wurtzite InP (space group P63mc) / PBE / volume: 26.4 Å³/atom; vs measured: InP (F-43m): volume 25.41 Å³/atom (diffraction)
PtPdSi2 (space group P21/m), +2.4% uniaxial strain along [001] / SCAN / density of states within about 0.2 eV of the Fermi level: 0.262 states/eV per atom
In$_6$As$_5$Sb (space group Pm) / PET-MAD-S 1.6 (machine-learned potential) / lowest optical phonon at the zone centre (negative if imaginary): 36.28 cm⁻¹
Sr2RuO2S2 (space group I4/mmm), +1.5% biaxial strain in the (110) plane / PBEsol / lattice constant a: 4.050 Å / lattice constant c: 14.88 Å / density: 5.067 g/cm³ / mean distance to the nearest neighbour: 2.352 Å / shortest distance from Ru to its first shell of neighbours: 2.025 Å / longest distance from Ru to its first shell of neighbours: 2.025 Å
InAg$_4$Mg$_3$ (space group R$\bar{3}$m) / PBE / density of states within about 0.2 eV of the Fermi level: 0.253 states/eV per atom
hexagonal gallium nitride, (0001) biaxial strain, ε$_∥$ = +1.5%, ε$_⊥$ = 0 / PET-OMat-S (machine-learned potential) / energy relative to the unstrained cell: 7.131 meV/atom / mean in-plane stress, positive in tension: 6.232 GPa
W$_2$SSe$_3$ (space group P3m1), -2.4% biaxial strain parallel to (0001) / HSE06@PBE / calculated smallest direct gap: 2.238 eV
2H-molybdenum ditelluride, -1.5% biaxial strain parallel to (0001) / rev-vdW-DF2 / lattice constant a: 3.481 Å / lattice constant c: 14.17 Å / density: 7.839 g/cm³ / mean distance to the nearest neighbour: 2.722 Å / shortest distance from Mo to its first shell of neighbours: 2.722 Å / longest distance from Mo to its first shell of neighbours: 2.722 Å; vs measured: unstrained MoTe2 (2H, P63/mmc): a = 3.519, c = 13.964 Å (slightly Te-deficient, MoTe2-x with x 0.01 to 0.1); unstrained MoTe2 (P63/mmc): density 7780 kg/m³
ZnPb$_3$Te$_4$ (space group R$\bar{3}$m) / GFN1-xTB (tight binding) / volume: 28.7 Å³/atom
kagome Sn$_6$Mn$_6$Lu (space group P6/mmm) / r2SCAN / calculated band gap: 0.00 eV
FeCrO$_3$ (space group R32) / PET-OMat-S (machine-learned potential) / volume: 10.4 Å³/atom
black arsenic, pressurized to 0.5 GPa / PBE+D3(BJ) / longest distance from As to its first shell of neighbours: 2.510 Å / change in volume: -1.411 %
HgCdAsI (space group R3m), -2% biaxial strain parallel to (0001) / PBE / volume: 36.6 Å³/atom
Sn$_4$ZrHfS$_{12}$, two-dimensional crystal, +4% uniaxial strain along the shortest lattice vector / PBE / ionization energy: 6.84 eV
RuPd (space group P4/mmm) / r2SCAN / density of states within about 0.2 eV of the Fermi level: 1.429 states/eV per atom / mean Fermi velocity: 4.192 10⁵ m/s
Sn$_3$Pb$_2$BaO$_9$ (space group P4/mmm) / PBE / mean electron mass: 0.21 m_e
SnCuAg$_2$ (space group Pm) / PBE / lattice constant a: 5.993 Å / lattice constant b: 4.682 Å / lattice constant c: 10.22 Å / density: 9.222 g/cm³ / mean distance to the nearest neighbour: 2.832 Å / β of the conventional cell: 90.28 °
AlFeLa$_2$O$_6$ (space group P4/mmm) / CHGNet 0.3.0 (machine-learned potential) / lowest optical phonon at the zone centre (negative if imaginary): -89.08 cm⁻¹
ReMo$_3$S$_8$ (space group P$\bar{6}$m2) / LDA (VWN) / density of states within about 0.4 eV of the Fermi level: 0.254 states/eV per atom
Na$_2$KCl$_3$ (space group Immm), uniaxially strained by +1% along [100] / PBEsol / calculated smallest direct gap: 4.902 eV
rutile germanium dioxide, uniaxially strained by -0.8% along [100] / rigid-ion Morse (force field) / energy relative to the unstrained cell: 0.634 meV/atom / uniaxial stress, positive in tension: -2.698 GPa
HgZnS2 (space group P3m1), -0.8% uniaxial strain along [0001] / Stillinger-Weber (force field) (remark: without LO-TO splitting) / top optical phonon: 453 cm-1
PbNi$_7$O$_{12}$ (space group R$\bar{3}$) / PBE+U / lattice constant a: 10.34 Å / lattice constant c: 6.338 Å
brezinaite (Cr$_3$S$_4$) (space group C2/m) / MACE-MPA-0 (machine-learned potential) (remark: not the ground state) / energy of formation: -0.66 eV/atom; vs measured: formation enthalpy -599.2 kJ/mol (brezinaite, 298.15 K)
AlGa$_2$In$_2$P$_5$ (space group Cm), (010) biaxial strain, ε$_∥$ = +2%, ε$_⊥$ = 0 / PBEsol / mean electron mass: 0.09 m_e
NbHfN$_2$ (space group P$\bar{6}$m2) / LDA / density of states within about 0.2 eV of the Fermi level: 0.397 states/eV per atom / mean Fermi velocity: 3.708 10⁵ m/s
Ni$_2$GeSi (space group P2$_1$/m), +1% biaxial strain parallel to (001) / r2SCAN / density of states within about 0.4 eV of the Fermi level: 0.261 states/eV per atom
phenacite-type germanium nitride, uniaxially strained by +0.8% along [0001] / r2SCAN / volume: 12.4 Å³/atom
Cd$_7$SnS$_2$Se$_6$ (space group P4mm) / rev-vdW-DF2 / density: 6.529 g/cm³ / mean distance to the nearest neighbour: 2.799 Å / lattice constant a: 4.016 Å / lattice constant c: 22.77 Å / mean distance from the Cd site to its 3 nearest neighbours: 2.822 Å
ZnMgO$_2$ (space group R$\bar{3}$m) / revTPSS (remark: doubtful: it includes the strain energy of another functional's geometry) / energy relative to the Cm structure: -48.57 meV/atom
Pb$_2$SSe (space group P3m1) / PBEsol0 / calculated band gap: 2.06 eV; vs measured: PbS0.5Se0.5 (alloy, Fm-3m): band gap 0.33 eV (300 K)
Ga$_4$As$_3$Bi (space group Pmm2) / PET-OMat-S (machine-learned potential) / volume: 26.1 Å³/atom